Calculated properties

evGW0@PBEsol gives YSc3AlN5 (Imm2, No. 44) a computed electronic band gap of 1.20 eV.

PET-MAD-S 1.6 (machine-learned potential) predicts that substitutional niobium on the titanium site (Nb_Ti) in Ti2AlN MAX phase (1/16 substitution) has a substitution energy of 0.87 eV.

PET-OMAD-S (machine-learned potential) gives V3Mo3Sb2 (R32, No. 155) an E_f of -0.17 eV per atom.

HISS predicts that a two-dimensional structure of HfVS2Se2 (Pm, No. 6) (2L) has a net spin moment of 0.20 μB per atom.

r2SCAN predicts that neutral antisite gold on the arsenic sublattice (Au_As) in Cs3K2AuAs2 (R-3m, No. 166) (pure-element reservoirs, 32-atom supercell) has a defect formation energy of 2.12 eV.

HSE06 gives a neutral nitrogen vacancy (V_N) in Ca4Pd2N (I4/mmm, No. 139) (35-atom supercell) a mean density of states in a window of roughly ±0.4 eV centred on EF of 0.392 states/eV per atom.

BEEF-vdW gives a (100) slab of LaBiO2Te (I4mm, No. 107) (film thickness 4.0 Å) a computed Eg^dir of 1.557 eV.

PBEsol predicts that a (010) slab of Cu2SbTe3 (Cc, No. 9) (film thickness 22.0 Å) has an E_vac − EF of 4.79 eV.

PET-MAD-S 1.6 (machine-learned potential) gives substitutional scandium on the gallium site (Sc_Ga) in Ga2Te5 (I4/m, No. 87) (1/8 substitution) a substitution energy of -1.57 eV.

DD-RSH-CAM predicts that substitutional zinc on the cadmium site (Zn_Cd) in wurtzite CdSe (P63mc, No. 186) (dopant: Zn, 12.5%) (remark: doubtful: differences from other cells or methods may come from unequal k-meshes, smearings or other settings) has a computed largest spacing between adjacent energy levels near the Fermi level of 2.052 eV and a computed E_gap (HOMO-LUMO) of 2.052 eV. Measurements on undoped CdSe (P63mc) find a band gap of 1.7 eV (300 K).

EAM (force field) gives Pt2Ag3 (R-3m, No. 166) a K0 of 159 GPa.

r2SCAN gives Zr3NbN4 (R-3m) a mean density of states in a window of roughly ±0.4 eV centred on EF of 0.363 states/eV per atom.

HSE06 predicts that the (100) surface of ScCoH3 (Cmcm) (5.2 Å film) has a computed electronic band gap of 0.00 eV.

PET-OMat-S (machine-learned potential) gives SrAu2AgAl2 (P-3m1, No. 164) (remark: without LO-TO splitting) a highest optical phonon frequency at Γ of 256 1/cm.

SCAN predicts that a (001) slab of LiO2 (Pbca, No. 61) (film thickness 7.4 Å) has an ionisation energy of 5.38 eV.

r2SCAN predicts that PbCdSe2 (P63mc, No. 186) has a computed largest spacing between adjacent energy levels near the Fermi level of 1.407 eV and a computed E_gap (HOMO-LUMO) of 1.407 eV.

LDA gives the (100) surface of CoSi (P21/c) (7.6 Å film) an E_vac − EF of 5.04 eV. Experiment gives CoSi (P213) a work function of 4.87 eV (polycrystal).

r2SCAN predicts that a neutral niobium vacancy (V_Nb) in Nb2CN (Cmc21, No. 36) (32-atom supercell) has a mean density of states in a window of roughly ±0.4 eV centred on EF of 0.443 states/eV per atom.

r2SCAN gives neutral antisite niobium on the tantalum sublattice (Nb_Ta) in Ta2Nb5 (C2/m, No. 12) (supercell of 28 atoms, under niobium-rich conditions) a defect formation energy of -0.01 eV.

PET-OMat-S (machine-learned potential) gives neutral antisite gallium on the indium sublattice (Ga_In) in InGa3P2As2 (P3m1, No. 156) (pure-element reservoirs, 32-atom supercell) a defect formation energy of -0.38 eV.

HSE06 predicts that a (010) slab of Al3B2P4As (Cm, No. 8) (film thickness 7.1 Å) has a computed Eg^dir of 1.718 eV.

HSE06 gives a (11-20) slab of InGaO2 (R-3m, No. 166) (film thickness 9.0 Å) (remark: doubtful) a computed Eg^dir of 1.076 eV.

PBEsol gives antiperovskite Sr3GeO (Pnma, No. 62) a volume per atom of 25.1 Å^3/atom. Measurements on it find a volume of 25.73 Å³/atom (diffraction).

PBEsol gives the (110) surface of Cd2OS (Cmc21) (7.0 Å film) (remark: doubtful: the cells may differ in a second way, such as a distortion that only some of them made, so their differences needn't come from the stated change) an electron affinity of 4.74 eV.